First-principles data

According to HSE12s, a (11-20) surface slab of NaKGe₂As₂ (approx. thickness 8 Å, Li instead of the outermost Na) (remark: doubtful: the cells may differ in a second way, such as a distortion that only some of them made, so their differences needn't come from the stated change) has an electron affinity of 2.14 eV.
According to DFT (PBEsol), a (110) slab of Pd₅Fe₃ (P4/mmm, no. 123) (film 9.6 angstroms in thickness) has a surface energy of 2.06 J/m2.
At the DFT (r2SCAN) level, a V_Cu× center (next to 12 Cu) in Cu₇Ge (Fm-3m, no. 225) (Ge-rich case, periodic cell with 32 atoms) shows a formation energy of 0.86 eV.
At the HSEsol level, a (010) slab of ZnCu₅Au₄ (C2/m, no. 12) (film 7.7 angstroms in thickness) shows a density of states within about 0.2 eV of the Fermi level of 0.253 states/eV per atom.
At the DFT (LDA) level, ScBaSi (P4/nmm, no. 129) shows a density of states within about 0.2 eV of the Fermi level of 1.040 states/eV per atom.
At the DFT (PBEsol) level, Zn substituting for Al (site 2 of 4) in Hf3WAl8 (R3m) (1 in 32) shows a substitution energy of -0.28 eV.
According to DFT (r2SCAN), a V_Cu× center (8-fold site) in Cu₃Ta (P4/mmm, no. 123) (32-atom simulation cell) has a mean outward shift of the defect site's first shell of neighbours of -0.095 Å and a largest shift of a host atom of 0.095 Å.
According to r²SCAN+D3(BJ)-ATM, an ultrathin sheet of Pt₄ZrS₅Se₅ (Cm, no. 8) (N = 2 layers) (remark: doubtful) has an ionization potential of 5.81 eV.
At the DFT (LDA) level, NiSrSiN (P4/nmm, no. 129) (remark: doubtful: it includes the strain energy of another functional's geometry) shows a formation energy of -1.01 eV/atom.
According to WC, bcc hafnium has a volume of 21.5 Å³/atom. When Hf (P63/mmc) is measured, the volume is 22.35 Å³/atom (diffraction).
At the BEEF-vdW level, a (010) slab of AlY₂ (Pnma, no. 62) (film 5.1 angstroms in thickness) shows a surface energy of 1.11 J/m2.
At the DFT (r2SCAN) level, a W_Mg center in Mg₂C₃ (magnesium sesquicarbide) (C2/m, no. 12) (substituted fraction x = 1/16) shows a calculated gap between filled and empty levels of 0.019 eV.